- Pb7Se2Te5 (C2/m): MACE-MPA-0 (machine-learned potential) K0 39 GPa
- AlCrH6 (R-3): HSE12s K0 27 GPa
- GaZn2Rh6Hf3 (Immm): PET-MAD-S 1.6 (machine-learned potential) K0 204 GPa
- CuIr4 (I4/m): PET-OMat-S (machine-learned potential) K0 284 GPa
- CuAgSc2 (Cmcm): PET-OMat-S (machine-learned potential) K0 80 GPa
- LaBaNO (R3m): PET-OMat-S (machine-learned potential) (remark: doubtful: the cell is unstable against strain in DFT) K0 84 GPa
- Ba2MgSe2I2 (I4/mmm): DFT-PBEsol K0 33 GPa
- AlIn3P2Sb2 (Cmm2): DFT-PBEsol K0 55 GPa
- MoB2 (I41/amd): DFT-PBEsol K0 330 GPa [experiment: MoB2 (R-3m): bulk modulus = 314 GPa (powder, synchrotron XRD in diamond anvil cell to 24.1 GPa)]
- Ga2BP3 (Cmc21): DFT-PBEsol K0 106 GPa
- AlGa2SbAs2 (Cm): PET-OMat-S (machine-learned potential) K0 56 GPa
- Zr2HfSr2O8 (C2/m): MACE-MPA-0 (machine-learned potential) K0 99 GPa
- AlIn4PAs4 (Imm2): DFT-PBEsol K0 61 GPa
- Mo3VTa2 (P4/mmm): PET-OMat-S (machine-learned potential) K0 219 GPa
- Sr2AuP (R-3m): DFT-PBEsol K0 35 GPa
- SnCdPb2Se4 (P2/m): DFT (LDA) K0 62 GPa
- B2 PtSc: optB88-vdW K0 143 GPa
- V2WNbSi4 (Pmm2): PET-MAD-S 1.6 (machine-learned potential) (remark: doubtful: it relaxed to a cell whose proportions differ from the given one's by over 8%) K0 178 GPa
- Zr2Y4CN5 (C2/m): PET-OMat-S (machine-learned potential) K0 170 GPa
- MgCa2NAs (P4/mmm): DFT (LDA) K0 79 GPa
- Sr2SBr2 (R-3m): vdW-DF3-opt2 K0 21 GPa
- InScN2 (R-3m): DFT-PBEsol K0 196 GPa
- NaKRbSb (P63mc): DFT-PBEsol K0 15 GPa
- MoTa3Si2 (Cmmm): DFT-PBEsol K0 216 GPa
- BiRuTa (F-43m): PET-OMat-S (machine-learned potential) K0 167 GPa
- HfGaInMgO6 (R3): DFT-PBEsol K0 174 GPa
- Pt3SrP (P4mm): PET-MAD-S 1.6 (machine-learned potential) K0 135 GPa
- Y2Sc3N5 (Immm): PET-OMAD-S (machine-learned potential) K0 181 GPa
- Au5Ni (P4/mmm): HISS K0 155 GPa
- AlZnCu4TiSc (P4/mmm): PET-OMAD-S (machine-learned potential) K0 118 GPa
- Pd4PtAg4 (I4/mmm): EAM (force field) K0 149 GPa
- Na2HfTeO6 (R-3): MACE-MPA-0 (machine-learned potential) K0 126 GPa